Calculated properties

* Pt4AgAu (C2/m): r2SCAN formation energy 0.0 eV/atom
* CaSb2O6 (P63/mcm), (11-24) surface: r2SCAN E_surf 1.1 J m⁻²
* Si15C16P (Pm), (110) surface: r2SCAN E_surf 2.3 J m⁻²
* tetragonal Co5Ni3Pt7 (I4mm): r2SCAN cell volume per atom 13 Å3/atom
* monoclinic Fe3Ga2 (C2/m), (110)-oriented surface: r2SCAN electron work function 4.5 eV
* orthorhombic CsPb3O6 (Cmcm): r2SCAN modulus of elasticity in shear 17 GPa, modulus of elasticity in tension 44 GPa
* MoCd7As15Se (P1): r²SCAN+rVV10 formation energy 0.0 eV/atom
* monoclinic Rb2GdLuO4 (P2/m): an estimate of Ce³⁺'s light (PBEsol ΔSCF and a learned potential's force constants) Ce(III) luminescence Stokes shift (est.) 0.24 eV, predicted full width at half maximum of each of the two Ce³⁺ emission sub-bands at room temperature 212 meV
* orthorhombic CaInGaO4 (Pnma): HSE06 magnetic moment per atom 0.0 Bohr magnetons per atom
* MgInF5 (C2/c), (010) surface: r2SCAN adsorption energy of CO calculated with this run's functional -0.35 eV
* rhombohedral Ir2Mo3O12 (R-3c): r2SCAN calculated minimum direct energy gap 1.69 eV
* tetragonal Fe2PdCu (P4mm): r2SCAN max. atomic moment 3.12 μ_B, saturation magnetization 1.42 T, absolute spin polarisation at the Fermi level 70 %, energy of the lowest non-ferromagnetic order relative to the ferromagnetic state 26 meV per magnetic atom
* triclinic MoSi6PSe8S8 (P1), (100)-oriented surface: r²SCAN+rVV10 E_surf 0.1 J m⁻²
* rhombohedral Zn15Sn16GeO48 (R3): r²SCANh formation energy -1.7 eV/atom
* trigonal Ba9V4Sb2O24 (P-3m1): r2SCAN bulk modulus B 77 GPa
* orthorhombic Ca2PtO4 (Pbam): r2SCAN calculated band gap Eg 1.4 eV